DFT results

At the GGA-PBE level, monoclinic Pt$_3$Zn$_2$Ni (C2/m) shows a density of 15.10 g/cm³, a mean distance to the nearest neighbour of 2.652 Å, a lattice constant a of 8.175 Å, a lattice constant b of 3.972 Å, a lattice constant c of 5.376 Å and a β of the conventional cell of 102.6 °.

At the GGA-PBE level, AgSn2 (Fm-3m) shows a lattice constant a of 6.794 Å.

According to GGA-PBEsol, monoclinic Li$_3$GaAlInO$_6$ (Cm) has a density of 4.867 g/cm³, a mean distance to the nearest neighbour of 1.997 Å, a lattice constant a of 9.791 Å, a lattice constant b of 2.946 Å, a lattice constant c of 8.627 Å and a β of the conventional cell of 115.8 °.

At the GGA-PBEsol level, cubic Rb$_2$SnI$_6$ (Fm$\bar{3}$m) shows a volume of 42 Å³/atom. Experimentally, it has a volume of 43.36 Å³/atom (diffraction).

According to LDA, a (110) slab of 3C-SiC (12.4 Å slab, dangling bonds saturated with H) has an electron affinity of 3.5 eV.

At the MACE-MPA-0 (machine-learned potential) level, tetragonal FePdNi$_2$ (I4/mmm) shows a bulk modulus of 185 GPa.

According to HSE, trigonal Ge$_5$Si (P3m1) has a calculated widest gap near the Fermi level of 0.603 eV and a calculated gap between filled and empty levels of 0.603 eV.

According to r²SCAN, the (110) surface of HfTaNbC3 (I4mm) (4.5 Å film) has a calculated band gap of 0.0 eV.

At the PET-MAD-S 1.6 (machine-learned potential) level, V$_{\mathrm{Se}}^{0}$ in hexagonal MoSeTe (P6$_3$mc) (24-atom cell, μ$_i$ = μ$_i$(pure element)) (remark: doubtful: it includes the strain energy of another functional's geometry) shows a formation energy of 3.2 eV.

According to rev-vdW-DF2, a nanosheet of rhombohedral SnBiSbTe$_4$ (R3m) (2-layer) has a calculated smallest direct gap of 0.437 eV.

According to WC, HfTiSi2O8 (I-4m2) has a volume of 10 Å³/atom.

At the PET-OMat-S+D3(BJ) (machine-learned potential) level, a nanosheet of monoclinic As$_2$Se$_3$ (P2$_1$/c) (2-layer) shows a cleavage energy of 0.4 J/m2.

At the PBE+D3(BJ) level, V$_{\mathrm{Se}}^{0}$ (next to 2 Ge and 1 Sn) in monoclinic Sn$_2$GeSe$_6$ (C2/m) (27-atom cell, μ$_i$ = μ$_i$(pure element)) shows a formation energy of 0.9 eV.

At the GGA-PBEsol level, the (100) surface of orthorhombic MgSiN2 (Pna21) (7.9 Å film) shows a surface energy of 2.0 J/m2.

At the PBE0@PBE level, a nanosheet of hexagonal BiTeI (P6$_3$mc) (2-layer) (remark: doubtful) shows an electron affinity of 3.5 eV.

At the GGA-PBE level, a (110) film of HfC (about 14 Å thick) (remark: doubtful) shows a density of states within about 0.2 eV of the Fermi level of 0.303 states/eV per atom.

At the MS2 level, tetragonal KLaIrO$_4$ (I4mm) (remark: doubtful) shows a density of states within about 0.4 eV of the Fermi level of 0.443 states/eV per atom.

At the r²SCAN level, a (0001) slab of Al (thickness ~12 Å, Ge replacing the outermost Al atoms) (remark: doubtful) shows a density of states within about 0.2 eV of the Fermi level of 0.387 states/eV per atom.

At the GGA-PBEsol level, a (010) slab of monoclinic CuF$_2$ (7.0 Å thin film) shows a surface energy of 0.5 J/m2.

At the r²SCAN level, V$_{\mathrm{Ca}}^{0}$ (11-fold site) in orthorhombic Ca$_3$GeO (Imma) (supercell of 30 atoms) shows a largest shift of a host atom of 0.407 Å.

At the PET-MAD-S 1.6 (machine-learned potential) level, Ga3Al3P2As4 (Cm) shows a shear modulus (Hill average) of 42.59 GPa, a Young's modulus (Hill average) of 106.3 GPa, a Poisson's ratio (Hill average) of 0.247 and a Vickers hardness (empirical estimate) of 6.432 GPa.

At the GGA-PBE level, RuPdNiSi6 (I4mm) shows a lattice constant a of 3.931 Å, a lattice constant c of 17.37 Å, a density of 5.378 g/cm³, a mean distance to the nearest neighbour of 2.406 Å and a shortest distance between two atoms of 2.346 Å.

According to SevenNet-0 (machine-learned potential), rhombohedral InGa$_2$AlO$_6$ (R3) has a shear modulus (Hill average) of 75.95 GPa, a Young's modulus (Hill average) of 200.4 GPa, an elastic constant C11 of 324.5 GPa, an elastic constant C12 of 156.6 GPa, an elastic constant C13 of 110.1 GPa and an elastic constant C33 of 275.3 GPa.

According to r²SCAN, V$_{\mathrm{Ge}}^{0}$ (site 2 of 2) in monoclinic Ge$_2$STe (Cm) (-2% biaxial strain in the (100) plane (hexagonal {0001}), 36-atom supercell, referenced to the pure elements) (remark: doubtful: it includes the strain energy of another functional's geometry) has a formation energy of 0.1 eV.

At the GGA-PBE level, the (100) surface of SnSiO4 (P21) (4.6 Å film) shows a surface energy of 0.4 J/m2.

At the vdW-DF level, V$_{\mathrm{Cu}}^{0}$ (next to 5 Ag, 2 Co and 5 Cu) in monoclinic CoAg$_2$Cu (Cm) (24-atom cell, μ$_i$ = μ$_i$(pure element)) (remark: doubtful: it includes the strain energy of another functional's geometry) shows a formation energy of 0.5 eV.

According to HSE06@PBE, a nanosheet of monoclinic SnSSe (C2/m) (2-layer) has an electron affinity of 5.1 eV.

At the GGA-PBEsol level, S$_{\mathrm{P}}$ (site 1 of 3) in trigonal Ga$_4$Al$_2$N$_3$P$_3$ (P3m1) (substituted fraction x = 1/9) (remark: doubtful) shows a net spin moment of the cell of 0.002 μB and a largest spin moment on one atom of 0.000 μB.

According to GGA-PBEsol, tetragonal InGaN$_2$ (P4/mmm) has a density of 7.883 g/cm³, a mean distance to the nearest neighbour of 2.234 Å, a mean distance from Ga to its 6 nearest neighbours of 2.237 Å and a mean distance from In to its 6 nearest neighbours of 2.237 Å.

At the r²SCAN level, rhombohedral ScCdInO$_4$ (R3m) shows a lattice constant a of 3.458 Å and a lattice constant c of 27.83 Å.

According to GGA-PBE, a (110) slab of tetragonal Co$_2$ZnSn (P4/mmm) (4.3 Å thin film) has a work function of 4.4 eV.

At the GGA-PBE level, HfSnO4 (C2/m) shows a formation energy of -2.5 eV/atom.